First-principles data

Ba2ZrTiO6 in P4mm, +2% uniaxial strain along [100], other dimensions held by rigid-ion Morse (force field) → frequency of the lowest Γ-point optical mode (negative values denote imaginary frequencies) 101.7 1/cm
tetragonal SnZrO3 in P4mm by r2SCAN+rVV10 → hole eff. mass (directional harmonic avg.) 0.536 m0
WSeTe, 2D sheet, +0.5% biaxial strain in its plane by HSE → theoretical minimum direct band gap 1.913 eV
monoclinic ZrGeSi2O8 in C2, -3% biaxial strain in the (100) plane by rigid-ion Morse (force field) → E_strain 1.050 meV/atom, mean in-plane stress σ∥ (positive = tensile) -0.371 GPa
trigonal YSc5N6 in P-3m1, -2.4% biaxial strain in the (0001) plane by GGA-PBEsol → density of electronic states g(E) within roughly 0.4 eV on either side of the Fermi level 0.048 states/eV per atom, E_strain 20.87 meV/atom, mean in-plane stress σ∥ (positive = tensile) -12.11 GPa
FeB-type YNi in Pnma, +1.5% biaxial strain in the (100) plane by SevenNet-0 (machine-learned potential) → E_strain 1.906 meV/atom, mean in-plane stress σ∥ (positive = tensile) 1.004 GPa
orthorhombic FeTeS in Pmn21, +4.5% shear strain between [001] and [100] by GW (G₀W₀@PBE) → theoretical bandgap energy 0.69 eV
HgZn4S3Se2 in Cm, +2% biaxial strain in the (0001) plane by HSE06@PBE → theoretical bandgap energy 1.17 eV
Sc3AlC in Pm-3m, on the lattice of Ti3AlC by GGA-PBEsol (remark: without LO-TO splitting) → ω_max(Γ) 598 1/cm
tetragonal TiGeO4 in P-421m, on the lattice of SnGeO4 by r²SCAN → theoretical bandgap energy 1.76 eV
orthorhombic Ga3AlP4 in Pmm2 by GGA-PBEsol → cell length a 3.852 Å, unit-cell parameter b 7.709 Å, lattice parameter c 5.441 Å, ρ_calc 3.700 g/cm³, average nearest-neighbor distance 2.357 Å
monoclinic Zr2TiN3 in C2/m, C2/m order with 50% unlike pairs by BLYP (remark: doubtful: it includes the strain energy of another functional's geometry) → energy relative to the C2/m ordering with 44% unlike pairs 2.071 meV/atom
triclinic Li2ZnZrH8 in P-1, at 5 GPa by PBE0 → theoretical minimum direct band gap 3.738 eV
cubic Ge2SnZrO6 in Fm-3m by r²SCAN → V/N 13.4 Å^3/atom
rhombohedral MgCdSSe in R3m, +2.4% uniaxial strain along [0001] by PET-OMat-S (machine-learned potential) → E_strain 3.174 meV/atom, uniaxial stress σ (positive in tension) 1.597 GPa
CsCl-type CuZr, -1% biaxial strain in the (111) plane by EAM (force field) → E_strain 2.684 meV/atom, mean in-plane stress σ∥ (positive = tensile) -2.625 GPa
La2InAl2Sb in Imm2, -1% biaxial strain in the (001) plane by PET-OMat-S (machine-learned potential) → V/N 26.9 Å^3/atom
rutile tin dioxide, -1.2% biaxial strain in the (110) plane by HSE06@PBE → theoretical minimum direct band gap 2.601 eV [observed: SnO2 (P42/mnm): band gap 3.6 eV (n-type)]
MgZnO2 in I-42d by GGA-PBEsol → εs 7.4
tetragonal InScAl2N4 in P-42m by PW91 → theoretical minimum direct band gap 2.507 eV
monoclinic Ca3CoSi2O8 in C2/c by PBE+U → V/N 12.2 Å^3/atom
ZrSn2N4 in R3m by GGA-PBEsol → frequency of the lowest Γ-point optical mode (negative values denote imaginary frequencies) 84.57 1/cm
monoclinic ZrTi3O8 in P2, at 10 GPa by HSEsol → theoretical minimum direct band gap 4.522 eV
rhombohedral MoRu in R-3m by GGA-PBE → formation enthalpy 0.13 eV/atom
tetragonal CdSnO2 in P4mm by rev-vdW-DF2 → ρ_calc 6.271 g/cm³, average nearest-neighbor distance 2.224 Å, cell length a 3.975 Å, lattice parameter c 4.410 Å, mean distance between the cadmium site and the 4 closest atoms 2.235 Å
rhombohedral PbPtF6 in R-3m by SevenNet-0 (machine-learned potential) → formation enthalpy -1.73 eV/atom
monoclinic HfZrS2Se2 in Cm, +2.25% uniaxial strain along [001] by PBE+D3(BJ) → V/N 23.3 Å^3/atom
wurtzite indium phosphide in P63mc by PBE+D3 → effective mass of electrons 0.05 m0 [observed: InP (P63mc): electron mass 0.078 m_e (nanostructure, along c, magneto-photoluminescence up to 29 T)]
hexagonal V3Pb in P63/mmc, +0.5% biaxial strain in the (0001) plane by r²SCAN → cell length a 5.759 Å, lattice parameter c 4.512 Å, ρ_calc 9.228 g/cm³, average nearest-neighbor distance 2.601 Å, shortest V–X distance (X in the first shell) 2.505 Å, maximum distance from V to its first-shell neighbors 3.254 Å
rhombohedral Sb4SeTe5 in R-3m by PBE+D3(BJ) → frequency of the lowest Γ-point optical mode (negative values denote imaginary frequencies) 23.20 1/cm
In2PSb in P4/mmm by SevenNet-0 (machine-learned potential) → arithmetic mean of the Voigt and Reuss shear moduli 26.25 GPa, E_VRH 68.95 GPa, stiffness matrix element C11 95.73 GPa, stiffness matrix element C12 55.76 GPa, stiffness matrix element C13 33.63 GPa, stiffness matrix element C33 116.7 GPa
OsRu3Sb8 in C2/m by PET-OMat-S (machine-learned potential) → arithmetic mean of the Voigt and Reuss shear moduli 71.01 GPa, E_VRH 177.3 GPa, Hill-averaged Poisson ratio 0.249, longitudinal wave velocity of the polycrystalline aggregate 4.784 km/s, aggregate shear-wave velocity VS 2.767 km/s, θD from the mean sound velocity 326.9 K